First-principles data

ZrTiO4 (space group Pc) / HSE / calculated smallest direct band-gap energy Eg,dir: 4.82 eV; vs observed: ZrTiO4 (alloy, Pbcn): band gap = 3.65 eV (diffuse reflectance at room temperature)
Mg2H2Se (space group P-3m1) / HSE / calculated smallest direct band-gap energy Eg,dir: 3.91 eV / D_calc: 3.07 g/cc / decomposition energy ΔEd (compound minus competing phases): 118 meV atom⁻¹
CdSiO3 (space group R-3) / HSE / calculated smallest direct band-gap energy Eg,dir: 4.31 eV; vs observed: CdSiO3 (P21/c): band gap = 5.1 eV (powder, 10 K, synchrotron UV-VUV luminescence excitation edge)
Al6B19O30N5 (space group R3m) / HSE / calculated smallest direct band-gap energy Eg,dir: 9.00 eV
Sr3(AsO4)2 (space group R-3m) / HSE / calculated smallest direct band-gap energy Eg,dir: 6.21 eV
Sr2PbSe3 (space group P-3m1) / HSE / calculated smallest direct band-gap energy Eg,dir: 2.36 eV
SrCuAs (space group P6_3/mmc) / HSE / calculated smallest direct band-gap energy Eg,dir: 0.89 eV
Mg5SnSb2 (space group R-3m) / HSE / calculated smallest direct band-gap energy Eg,dir: 1.41 eV
Dion–Jacobson RbLaTa2O7 / HSE / calculated smallest direct band-gap energy Eg,dir: 4.06 eV
NaAgCl2 (space group P4/mmm) / HSE / calculated smallest direct band-gap energy Eg,dir: 4.90 eV
YCuTe2 (space group P6_3mc) / HSE / calculated smallest direct band-gap energy Eg,dir: 2.04 eV / D_calc: 5.91 g/cc / decomposition energy ΔEd (compound minus competing phases): 23 meV atom⁻¹
K2HfSe3 (space group P-31m) / HSE / calculated smallest direct band-gap energy Eg,dir: 2.85 eV
Hg2SnCl6 (space group C2/m) / HSE / calculated smallest direct band-gap energy Eg,dir: 2.80 eV
SiCl2 (space group Pnma) / HSE / calculated smallest direct band-gap energy Eg,dir: 2.85 eV
Ge2SiC3 (space group Cmc21) / HSE / calculated smallest direct band-gap energy Eg,dir: 3.30 eV
KSnAs (space group R3m) / HSE06+D3 / calculated smallest direct band-gap energy Eg,dir: 1.21 eV / D_calc: 4.34 g/cc / decomposition energy ΔEd (compound minus competing phases): 9 meV atom⁻¹
NaLiBe2F6 (space group C2/c) / HSE / calculated smallest direct band-gap energy Eg,dir: 10.18 eV
In2SeS (space group P4/nmm) / HSE / calculated smallest direct band-gap energy Eg,dir: 1.57 eV
iodosodalite (Na4Al3Si3O12I) / HSE / calculated smallest direct band-gap energy Eg,dir: 5.47 eV / calculated energy gap including spin-orbit interaction: 5.18 eV
BaSb2Te2S2 (space group Pnma) / r2SCANh / calculated smallest direct band-gap energy Eg,dir: 1.13 eV / D_calc: 5.30 g/cc
NaInS2 (space group Pmc2_1) / HSE06+D3 / calculated smallest direct band-gap energy Eg,dir: 2.85 eV / D_calc: 3.27 g/cc
K2BaSbH (space group P4/mmm) / HSE / calculated smallest direct band-gap energy Eg,dir: 1.26 eV / D_calc: 3.56 g/cc / decomposition energy ΔEd (compound minus competing phases): 23 meV atom⁻¹
stillwellite-type SrBAsO5 / HSE / calculated smallest direct band-gap energy Eg,dir: 5.52 eV
cubic perovskite NaTaO3 / HSE / calculated smallest direct band-gap energy Eg,dir: 4.51 eV; vs observed: NaTaO3 (orthorhombic perovskite, Pnma): band gap = 4.0 eV